Calculated properties

| crystal | symmetry | theory | volume [Å^3/atom] | measured |
|---|---|---|---|---|
| rhombohedral KNbS₂ (potassium niobium sulfide) | R3̄m, #166 | r2SCAN+rVV10 | 19.9 | KNbS2 (P63/mmc): volume = 19.65 Å³/atom (diffraction) |
| orthorhombic LiCaF₃ (lithium calcium fluoride) | C222₁, #20 | r2SCAN0 | 11.8 | - |
| TlAgS | P63/mmc | r²SCAN | 24.4 | - |
| Cd3Cr2O6 | C2/m | r2SCAN+U | 12.1 | - |